First-principles data

Cs2RuO4 in Pnma by r2SCAN => theoretical density 4.51 g/cm^3, signed distance to the hull of all other phases (positive above) -60 meV/atom, cohesive energy 4.22 eV/atom
YAP (YAlO3) by HSE06 => total magnetic moment per atom 0.00 μB per atom
Na2H4Te2O7 in P-1 by diffusion Monte Carlo on cohesion (with LDA's fixed nodes, against r2SCAN+rVV10) => diffusion Monte Carlo correction to the cohesive energy -0.14 eV/atom
dolomite-type BaTi(BO3)2 by derived from r2SCAN and from AFQMC on cohesion (with the RPA's size correction) => AFQMC cohesive energy density 0.5436 eV/Å³
CaTe3O8 in C2/c by r2SCAN => average volume per atom 13.5 Å3/atom [experiment: volume = 13.37 Å³/atom (diffraction)]
Tb2Cr2C3 in C2/m by r2SCAN+DMFT at 600 K with a fixed double counting, paramagnetic (remark: 4f levels left out; 4f moments left out) => DMFT spectral gap in the paramagnetic state 0.0 eV, ratio of the DMFT effective mass to the band mass 1.20, γ per formula unit (DMFT) 12.2 mJ/(mol K²), instantaneous local moment from dynamical mean-field theory 1.863 Bohr magnetons, long-time local moment from DMFT 0.23 Bohr magnetons
Zn2(BO3)(OH) in P21 by r2SCAN => compression modulus 29 GPa
cubic BaZrO3 in Pm-3m by r2SCAN => total magnetic moment per atom 0.00 μB per atom
Ti4Ni4Ge7 in I4/mmm by r2SCAN => theoretical density 7.41 g/cm^3, signed distance to the hull of all other phases (positive above) 83 meV/atom, cohesive energy 4.82 eV/atom, density of states at the Fermi energy 0.54 per eV per atom
Ti4Al3 in P6/mmm by the RPA on formation and cohesion (on r2SCAN's orbitals) => cohesive energy in the random-phase approximation 4.35 eV/atom
nickeline (NiAs) in P63/mmc, (10-12) face, spin-restricted by r2SCAN => surface energy γ 0.98 J m-2
CaCo2O4 in I41/a by r2SCAN+U => total magnetic moment per atom 0.00 μB per atom